Experimentally, AlOCl (Pmmn) has a volume of 16.71 Å³/atom (diffraction).
Q: What does PBEsol+D3(BJ) give for orthorhombic aluminum oxychloride (#59)?
A: The mean atomic volume is 14 Å³/atom.

Task: estimate the r²SCAN result for monoclinic Al2SSe2 (#9).
Answer: mean atomic volume 24 Å³/atom

Task: estimate the DFT-LDA result for CsNbO3 (P4mm).
Answer: relative permittivity ε_r (electronic contribution, averaged over directions) 4.267, mean long-wavelength refractive index 2.066 and double refraction (n_e − n_o) -0.301

Q: What does PET-MAD-S 1.6 (machine-learned potential) give for orthorhombic ZrTaB4 (#71) (remark: without LO-TO splitting)?
A: The highest Γ-point phonon frequency is 762 cm⁻¹.

Task: estimate the r2SCAN+D3(BJ) result for fluorite-type strontium chloride (-0.8% uniaxial strain along [110]).
Answer: lowest Γ-point phonon frequency excluding acoustic modes (imaginary reported as negative) 143.4 cm⁻¹

Q: What does r2SCAN+SOC give for monoclinic Hf2NbC3 (#12)?
A: The density of electronic states g(E) within roughly 0.4 eV on either side of the Fermi level is 0.238 states/eV per atom.

Task: estimate the SevenNet-0+D3(BJ) (machine-learned potential) result for Li2H6S3O (Cm).
Answer: mean atomic volume 14 Å³/atom

Q: What does GGA-PBEsol give for hexagonal KClF2 (#194)?
A: The ΔH_f is -1.7 eV/atom.

Task: estimate the r²SCAN result for NiGe (P213).
Answer: density of electronic states g(E) within roughly 0.2 eV on either side of the Fermi level 0.382 states/eV per atom

Task: estimate the r²SCAN result for monoclinic CsHF (#12) (at 1.5 GPa) (remark: doubtful: two programs disagree under PBEsol).
Answer: minimum distance from H to its nearest neighbors 0.757 Å and maximum distance from H to its first-shell neighbors 0.757 Å

Task: estimate the DFT-LDA result for cubic ZrRu2In (#225).
Answer: stiffness matrix element C44 94.76 GPa, polycrystalline Poisson's ratio ν (Hill average) 0.332, longitudinal wave speed c_L in a polycrystal 5.493 km s⁻¹, shear sound speed (polycrystalline) 2.758 km s⁻¹ and Debye temperature from elastic constants 364.5 K

Task: estimate the GGA-PBEsol result for rhombohedral Hf2Mn3Ga (#166) (remark: without LO-TO splitting).
Answer: highest Γ-point phonon frequency 351 cm⁻¹

Task: estimate the r²SCAN result for CaZn3O4 (R-3m) (remark: doubtful).
Answer: reciprocal of the direction-averaged inverse hole effective mass 0.928 mₑ

Task: estimate the HSE result for tetragonal ZnLaScCd (#119) (on the lattice of MgLaScCd).
Answer: density of electronic states g(E) within roughly 0.2 eV on either side of the Fermi level 0.844 states/eV per atom and mean Fermi velocity ⟨v_F⟩ 3.801 10⁵ m/s

Task: estimate the r²SCAN result for trigonal Sn5Si2C (#156) (at 4 GPa).
Answer: mean atomic volume 25 Å³/atom

Q: What does r²SCAN give for tetragonal Ca2Au (#139) (on the lattice of Ca2Rh) (remark: doubtful)?
A: The density of electronic states g(E) within roughly 0.2 eV on either side of the Fermi level is 0.668 states/eV per atom.

Q: What does r²SCAN give for trigonal Cs2CoS2F (#164) (+2.25% uniaxial strain along [0001], other dimensions held)?
A: The mean distance to the closest neighbouring atom is 2.657 Å, the minimum distance from F to its nearest neighbors is 2.930 Å and the maximum distance from F to its first-shell neighbors is 2.930 Å.

Task: estimate the PET-MAD-S 1.6 (machine-learned potential) result for tetragonal MoRuAl (#107) (remark: without LO-TO splitting).
Answer: highest Γ-point phonon frequency 338 cm⁻¹

Task: estimate the GGA-PBEsol result for cubic NaLaRuH6 (#216).
Answer: m_e* 0.70 mₑ

Task: estimate the r²SCAN result for trigonal CdHg4Zn3S8 (#156).
Answer: lowest Γ-point phonon frequency excluding acoustic modes (imaginary reported as negative) 15.92 cm⁻¹, isotropic average of the lattice thermal conductivity tensor at 300 K 0.850 W/mK, κ_lat ⊥ c at 300 K 1.029 W/mK, lattice thermal conductivity κ_L along c at 300 K 0.493 W/mK and Tr(κ_L)/3 at 300 K with zero isotopic mass variance 0.860 W/mK

Q: What does GGA-PBEsol give for tetragonal Ca2SiTe4 (#121) (remark: without LO-TO splitting)?
A: The highest Γ-point phonon frequency is 363 cm⁻¹.

Task: estimate the GGA-PBEsol result for tetragonal ordered GaAs0.25Sb0.75 (#121).
Answer: mean atomic volume 27 Å³/atom

Task: estimate the PET-MAD-S 1.6 (machine-learned potential) result for trigonal W2TiSi2C5 (#156).
Answer: lowest Γ-point phonon frequency excluding acoustic modes (imaginary reported as negative) 59.45 cm⁻¹

Task: estimate the GGA-PBEsol result for trigonal HfZr2C3 (#156).
Answer: ΔH_f -0.2 eV/atom